Computed values

## YAl3Ga2N6 (space group P3m1)
DFT-PBEsol results
unit-cell parameter a: 3.012 angstrom
unit-cell edge length c: 14.73 angstrom
theoretical density: 5.644 g/cm³
⟨d_NN⟩: 2.104 angstrom
smallest first-neighbour distance of yttrium: 2.298 angstrom
longest Y–X distance (X = first-shell neighbor): 2.299 angstrom

## VTaS5 (space group I4mm, tetragonal), at a pressure of 3 GPa
DFT-PBEsol results
unit-cell parameter a: 6.237 angstrom
unit-cell edge length c: 10.53 angstrom
theoretical density: 3.180 g/cm³
⟨d_NN⟩: 2.175 angstrom
smallest first-neighbour distance of vanadium: 2.112 angstrom
longest V–X distance (X = first-shell neighbor): 2.197 angstrom

## AlGa3In2N6 (space group Cm, monoclinic), under biaxial strain of +2.4% in the (100) plane
DFT-PBE results
unit-cell parameter a: 12.12 angstrom
unit-cell parameter b: 3.388 angstrom
unit-cell edge length c: 8.055 angstrom
theoretical density: 5.740 g/cm³
⟨d_NN⟩: 1.995 angstrom
smallest first-neighbour distance of nitrogen: 1.948 angstrom

## Nb3MnLi2O8 (space group R3m, rhombohedral)
DFT-PBEsol results
unit-cell parameter a: 6.002 angstrom
unit-cell edge length c: 15.22 angstrom
theoretical density: 4.990 g/cm³
⟨d_NN⟩: 2.000 angstrom

## Ni13Tm4C4 (space group Cmmm, orthorhombic)
DFT-PBE results
unit-cell parameter a: 11.66 angstrom
unit-cell parameter b: 11.93 angstrom
unit-cell edge length c: 3.825 angstrom

## BiGaPd4Y4 (space group P4/m, tetragonal)
DFT-PBE results
remark: doubtful
unit-cell parameter a: 7.659 angstrom
unit-cell edge length c: 3.794 angstrom
average of the 4 shortest interatomic distances from the Ga site: 2.948 angstrom

## Co10Mo2Dy (space group Immm, orthorhombic)
DFT-PBE results
unit-cell parameter a: 4.667 angstrom
unit-cell parameter b: 8.415 angstrom
unit-cell edge length c: 8.421 angstrom

## BaNi2P2O8 (space group R-3)
PBE+U results
unit-cell parameter a: 4.849 angstrom
unit-cell edge length c: 23.64 angstrom
measured: a = 4.8, c = 23.273 Å (diffraction)

## CrKCs2O3 (space group P2_13, cubic)
PBE+U results
unit-cell parameter a: 9.049 angstrom

## Ti3CaBa2O9 (space group P4/mmm, tetragonal), under biaxial strain of +0.5% in the (001) plane
DFT-PBE results
unit-cell parameter a: 4.001 angstrom
unit-cell edge length c: 11.89 angstrom
theoretical density: 5.253 g/cm³
⟨d_NN⟩: 2.141 angstrom
smallest first-neighbour distance of barium: 2.829 angstrom
longest Ba–X distance (X = first-shell neighbor): 2.878 angstrom

## MoSbS3 (space group P3m1, trigonal)
rev-vdW-DF2 results
unit-cell parameter a: 3.957 angstrom
unit-cell edge length c: 7.752 angstrom
theoretical density: 4.959 g/cm³
⟨d_NN⟩: 2.496 angstrom

## PbCs2S3 (space group Cmcm, orthorhombic)
DFT-PBEsol results
unit-cell parameter a: 12.77 angstrom
unit-cell parameter b: 9.146 angstrom
unit-cell edge length c: 7.092 angstrom
theoretical density: 4.564 g/cm³
⟨d_NN⟩: 2.842 angstrom

## Hf4ZnSn (space group C2/m)
DFT-PBEsol results
unit-cell parameter a: 10.63 angstrom
unit-cell parameter b: 3.644 angstrom
unit-cell edge length c: 6.574 angstrom
theoretical density: 12.29 g/cm³
⟨d_NN⟩: 2.912 angstrom
conventional unit cell angle β: 107.7 °

## ordered PdGe0.25Si0.75 (space group Pm, monoclinic), under biaxial strain of -3% in the (010) plane
DFT-r2SCAN results
unit-cell parameter a: 5.453 angstrom
unit-cell parameter b: 3.630 angstrom
unit-cell edge length c: 5.988 angstrom
theoretical density: 8.163 g/cm³
⟨d_NN⟩: 2.424 angstrom
smallest first-neighbour distance of palladium: 2.405 angstrom

## elpasolite (AlNaK2F6)
DFT-r2SCAN results
unit-cell parameter a: 8.067 angstrom
theoretical density: 3.063 g/cm³
⟨d_NN⟩: 2.063 angstrom
measured: a = 8.119 Å (cubic Fm3m elpasolite, X-ray diffraction), density = 2.99 g/cm³ (elpasolite, measured specific gravity)

## 2H-NbS2, at a pressure of 2 GPa
PBE+D3(BJ) results
unit-cell parameter a: 3.282 angstrom
unit-cell edge length c: 11.61 angstrom
theoretical density: 4.814 g/cm³
⟨d_NN⟩: 2.456 angstrom
smallest first-neighbour distance of sulfur: 2.456 angstrom
longest S–X distance (X = first-shell neighbor): 2.456 angstrom
measured: NbS2 (2H, P63/mmc) at ambient pressure: a = 3.31, c = 11.89 Å (diffraction); NbS2 (hexagonal, P63/mmc) at ambient pressure: density = 4.41 g/cm³